crystal & symmetry & system & theory & remark & result & experiment \\
\hline
CaBr2Cl2 & P-1 & - & r2SCAN meta-GGA & - & mean Br NN distance 2.605 angstrom & - \\
MgSc2Pd3 & P4/mmm & at 5 GPa & MACE-MPA-0 (machine-learned potential) & without LO-TO splitting & maximum zone-center phonon frequency (no LO-TO splitting) 291 cm⁻¹ & - \\
TiGaB & P-6m2 & - & DFT-LDA & - & enthalpy of formation -0.36 eV/atom & - \\
YNbO4 & C2/m & - & DFT (PBEsol) & - & cell volume per atom 15.1 Å³/atom & YNbO4 (C2/c): volume = 12.22 Å³/atom (diffraction) \\
hexagonal ScPdSi (scandium palladium silicide) & #194 & - & DFT (PBEsol) & - & enthalpy of formation -0.97 eV/atom & - \\
antifluorite dirubidium oxide & - & - & mBJ & - & calculated bandgap 4.02 eV & - \\
AgInCl4 & I-4 & - & DFT (PBEsol) & doubtful & mh* (harmonic average over directions) 2.052 m_0 & - \\
chalcopyrite silver gallium telluride & - & - & rev-vdW-DF2 & without LO-TO splitting & maximum zone-center phonon frequency (no LO-TO splitting) 173 cm⁻¹ & - \\
InBiSe4 & P2/c & - & r2SCAN meta-GGA & - & cell volume per atom 30.8 Å³/atom & - \\
cubic LuSr₂PO₆ & #225 & R-3 before relaxation & PET-OMat-S+D3(BJ) (machine-learned potential) & - & cell volume per atom 11.7 Å³/atom & - \\
BaSr2CaTe4 & Cmmm & - & r2SCAN meta-GGA & - & cell volume per atom 37.8 Å³/atom & - \\
trigonal Ru₃Sb₂ (ruthenium antimonide) & #164 & - & MACE-MPA-0 (machine-learned potential) & - & bulk modulus K 168 GPa & - \\